Calculated properties

We ran r2SCAN+D3(BJ)-ATM on rhombohedral ordered Mg0.625Zn0.375O (R-3m, No. 166) and found that its calculated maximum gap around the Fermi energy is 2.734 eV and its calculated energy separation between the highest filled and lowest empty states is 2.734 eV. When neutral antisite Ag on the Ni sublattice (site 3 of 4) in monoclinic In6AgAuNi4 (P2/m, No. 10) (36-atom simulation cell, with respect to the elemental phases) is calculated with BEEF-vdW (remark: doubtful: it includes the strain energy of another functional's geometry), the E_form is 1.1 eV. We ran r2SCAN+SOC on monoclinic PdRh2MgB (P2/m, No. 10) and found that its mean density of states in a window of roughly ±0.4 eV centred on EF is 0.743 states/eV per atom. When SrEu3Mg4Bi8 (Amm2) is calculated with hybrid DFT (HSE06), the cell volume per atom is 31 Å³ per atom. When a (101) slab of tetragonal ZnRh5 (P4/mmm, No. 123) (7.8 Å thin film) is calculated with hybrid DFT (HSE06), the calculated Eg is 0.0 eV. We ran hybrid DFT (HSE06) on monoclinic AgPd8Fe2 (C2/m, No. 12) and found that its magnetization M is 0.8 μB per atom. We ran HSEsol on a (110) slab of orthorhombic TaYN2O (Pmc2_1, No. 26) (9.4 Å thin film) and found that its calculated Eg is 3.5 eV. As measured, bulk TaYN2O (alloy, Pnma) has a band gap of 2.1 eV (diffuse reflectance). When the (11-20) surface of V4InC2Sb (P-6m2) (4.6 Å film) is calculated with DFT (r2SCAN), the mean density of states in a window of roughly ±0.2 eV centred on EF is 0.615 states/eV per atom.